{"compound": "orthorhombic Hf₂Si₄TaTi", "space_group": "Pmmm, #47", "system": "uniaxial strain ∥ [100]: +0.75%", "method": "r2SCAN", "DOS within ~0.2 eV of EF [states/eV per atom]": 0.487, "energy relative to the unstrained structure [meV/atom]": 0.446, "uniaxial tensile stress (negative in compression) [GPa]": 1.234}
{"compound": "trigonal NbSSe₃V", "space_group": "P3m1, #156", "method": "rev-vdW-DF2", "density ρ [g/cm3]": 5.730, "average nearest-neighbor distance [Å]": 2.504, "a [Å]": 3.368, "cell length c [Å]": 12.18, "mean Nb-site bond distance (CN = 6) [Å]": 2.539}
{"compound": "stannite Cu₂GeSe₄Zn", "method": "r2SCAN", "average volume per atom [Å^3/atom]": 21.8, "measured": "volume = 21.73 Å³/atom (diffraction)"}
{"compound": "hexagonal PuSb", "space_group": "P6₃/mmc, #194", "method": "LDA", "magnetic moment [μ_B/atom]": 2.50, "measured": "PuSb (Fm-3m): net moment = 0.335 μB/atom (by magnetisation measurements)"}
{"compound": "cubic BeCu₃Te₄", "space_group": "P4̄3m, #215", "method": "HSE03+SOC", "theoretical energy band gap [eV]": 0.00}
{"compound": "tetragonal Ni₂Si₂Zr", "space_group": "I4/mmm, #139", "method": "RPA@r2SCAN", "remark": "doubtful: it includes the strain energy of another functional's geometry", "enthalpy of formation [eV atom⁻¹]": -0.75}
{"compound": "trigonal C₂Hf₃S₂Sc", "space_group": "P3m1, #156", "method": "vdW-DF-cx", "average volume per atom [Å^3/atom]": 14.8}
{"compound": "Li2ZnBr2I2", "space_group": "P1", "system": "+1% uniaxial strain along [010]", "method": "MACE-MPA-0 (machine-learned potential)", "average volume per atom [Å^3/atom]": 33.0}
{"compound": "La2CoIr3B4C2", "space_group": "P42/nnm", "method": "MACE-MPA-0 (machine-learned potential)", "average volume per atom [Å^3/atom]": 12.8}
{"compound": "monoclinic GeO₈Pb₃", "space_group": "P2, #3", "method": "r2SCAN", "shortest bond length from O to its first coordination sphere [Å]": 1.882, "maximum distance from O to its first-shell neighbors [Å]": 2.216}
{"compound": "rutile NiO₂", "method": "HSE06", "remark": "doubtful: it includes the strain energy of another functional's geometry", "enthalpy of formation [eV atom⁻¹]": -0.52}
{"compound": "triclinic C₂₂H₁₂N₂O₂S", "space_group": "P1̄, #2", "method": "AK13", "remark": "doubtful", "electron effective mass m* [m_0]": 8.54}